Within PBEsol+D3(BJ), HfBa2Se4 [I4/mmm] is found to have an E_form of -1.76 eV per atom.
TiZrSb2O [C2/m] was studied in DFT-PBEsol, where its V/N equals 20.7 A^3/atom.
NaRbS [P4/nmm] was studied in MS0, where its V/N equals 27.8 A^3/atom. As measured, it has a volume of 27.78 Å³/atom (diffraction).
Within r2SCAN+rVV10, RuKCs2H6 [Fm-3m] (remark: doubtful: the run may have ended in a false, metastable or unconverged electronic or spin state) is found to have a near-Fermi-level density of states (DOS, window half-width ≈ 0.2 eV) of 0.770 states/eV per atom and a spin polarization around the Fermi energy of -100 %.
Within hybrid DFT (HSE06), GaMg3Ca2 [R-3m] is found to have a near-Fermi-level density of states (DOS, window half-width ≈ 0.4 eV) of 0.499 states/eV per atom.
SrPb2BaO4 [P4/mmm] was studied in SevenNet-l3i5 (machine-learned potential), where its V/N equals 19.1 A^3/atom.
Ga2Ag2SeSTe2 [C2] (+0.5% isotropic strain within the (001) plane) was studied in evGW0@r2SCAN, where its calculated energy band gap equals 1.42 eV.
Within hybrid DFT (HSE06), Ga2Pt2SrBa [P-3m1] is found to have an E_form of -0.84 eV per atom.
Within DFT-PBEsol, Ru2Al3 [I4/mmm] (+2% uniaxial strain along [100]) (remark: without LO-TO splitting) is found to have a highest optical phonon frequency at Γ of 414 cm^-1.
Zr2N [R-3m] was studied in OFR2, where its E_form equals -1.35 eV per atom.
Within MACE-MPA-0 (machine-learned potential), Mo8W2NbTa [P-1] (remark: without LO-TO splitting) is found to have a highest optical phonon frequency at Γ of 254 cm^-1.
Within SevenNet-0 (machine-learned potential), Au3RhV4 [I4/mmm] is found to have an E_form of -0.03 eV per atom.
Within DFT (r2SCAN), beta-tellurium trioxide is found to have a lattice constant a of 4.945 Å, a lattice constant c of 13.08 Å, a theoretical density of 6.317 g/cm³, an average nearest-neighbor distance of 1.917 Å, a shortest Te–neighbor distance in the first coordination shell of 1.917 Å and a largest Te–ligand distance in the first coordination shell of 1.917 Å. Measurements on it find a = 4.896, c = 13.022 Å (diffraction) and a density of 5.07 g/cm³.
Within vdW-DF3-opt1, BiAuOTe [Cmme] (under 1.5 GPa pressure) is found to have a V/N of 21.2 A^3/atom.
Within DFT-PBEsol, ZrTi4N4 [I4/m] (-3% isotropic strain within the (001) plane) is found to have a V/N of 10.4 A^3/atom.
Within hybrid DFT (HSE06), TlRbCs2Cl4 [I4/mmm] is found to have a frequency of the lowest Γ-point optical mode (negative values denote imaginary frequencies) of -50.15 cm^-1.
Within DFT-PBEsol, HfZr3O8 [P1] is found to have a bulk modulus B of 186 GPa.
Al2Ga3BAs6 [P3m1] was studied in GFN1-xTB (tight binding) (remark: without LO-TO splitting), where its highest optical phonon frequency at Γ equals 587 cm^-1.
NiPt2Co [P4/mmm] was studied in hybrid DFT (HSE06) (remark: doubtful), where its V/N equals 13.7 A^3/atom.
r-boron nitride [R3m] (uniaxial [11-20] strain of +2%, laterally clamped) was studied in OFR2, where its calculated energy band gap equals 4.04 eV. As measured, unstrained BN (3-layer polytype, R3m) has an optical gap of 5.95 eV (8 K, micro-photoluminescence).
Within DFT (LDA), Zr4CN3 [Amm2] is found to have a near-Fermi-level density of states (DOS, window half-width ≈ 0.2 eV) of 0.631 states/eV per atom.
LaAgOSe [P4/nmm] was studied in DFT (r2SCAN), where its V/N equals 20.0 A^3/atom.
Ni3Si [I4/mmm] was studied in r2SCAN+rVV10, where its near-Fermi-level density of states (DOS, window half-width ≈ 0.2 eV) equals 0.593 states/eV per atom and its average electron speed at the Fermi level equals 3.865 10⁵ m/s.
Within hybrid DFT (HSE06), ZnHgCd4S6 [P3m1] is found to have an E_form of -0.71 eV per atom.